Computed values

DFT (PBE) predicts that NiPd3FeMn3 (space group Imm2) (-3% strain applied along the [100] axis) (remark: not the ground state) has a magnetic moment per atom of 2.00 μB/atom.

RPBE predicts that Ti3ZrSi4 (space group Pm) has an E_f of -0.76 eV atom⁻¹.

DFT (PBE) predicts that InBP2 (space group P-4m2) has a V/N of 18.1 Å³/atom.

MACE-MPA-0 (machine-learned potential) predicts that Mg2Zn3O5 (space group Cm) has a softest optical mode frequency at q = 0 (negative if unstable) of 105.0 cm-1.

DFT (PBEsol) predicts that TiGeSi (space group Fdd2) has a V/N of 14.7 Å³/atom.

DFT (PBE) gives FeCo3B4 (space group Pm) (+1.5% uniaxial strain along [001], other dimensions held) a magnetic moment per atom of 0.13 μB/atom.

DFT (r2SCAN) predicts that AlGa3N4 (space group P3m1) (+3% biaxial (0001) strain at constant perpendicular cell length) (remark: without LO-TO splitting) has a highest-frequency Γ mode without LO–TO splitting of 740 cm-1.

DFT (r2SCAN) gives NaLiSc2Te4 (space group P4/mmm) a theoretical band gap of 0.00 eV.

DFT (PBE) gives Cu2CoSnS4 (copper cobalt tin sulfide) (space group C2) a mean distance between the sulfur site and the 4 closest atoms of 2.343 Å.

DFT (PBEsol) predicts that SnHfGe4Si2O16 (space group C2/m) ([001], [010] shear strain component = +1.5%) has a hole conductivity effective mass (directional harmonic mean) of 1.496 m_e, a strain energy Es of 0.862 meV/atom and a τ_shear of 1.892 GPa.

DFT (PBE) gives NbIr3 (space group Pm-3m) a stiffness matrix element C44 of 251.2 GPa, a Poisson's ratio (Voigt–Reuss–Hill average) of 0.233, a longitudinal wave velocity of the polycrystalline aggregate of 5.696 km s⁻¹, a transverse sound velocity vt of the polycrystalline aggregate of 3.362 km s⁻¹ and a θD^el of 449.4 K.

In experiments on SnS (Fm-3m), the volume is 24.39 Å³/atom (diffraction). AM05 gives rocksalt tin monosulfide (space group Fm-3m) a V/N of 23.7 Å³/atom.

DFT (r2SCAN) predicts that AlGa2Sb3 (space group C2/m) (under biaxial strain of +2% in the (001) plane) has an average DOS within approximately ±0.2 eV of the Fermi level of 0.337 states/eV per atom, a strain energy Es of 6.678 meV/atom and a mean biaxial stress (tension positive) of 2.229 GPa.

DFT (PBE) predicts that Pb2SnS3 (space group Immm) (under biaxial strain of +3% in the (001) plane) has a theoretical band gap of 0.00 eV.

DFT (PBEsol) gives TiHfCaSrO6 (space group F-43m) an E_f of -3.32 eV atom⁻¹.

DFT (PBEsol) predicts that GaN (gallium nitride) (space group P-6m2) has an average DOS within approximately ±0.2 eV of the Fermi level of 0.265 states/eV per atom, a Fermi-surface average of vF of 5.020 10⁵ m/s and an E − EWZ of 925.9 meV/atom.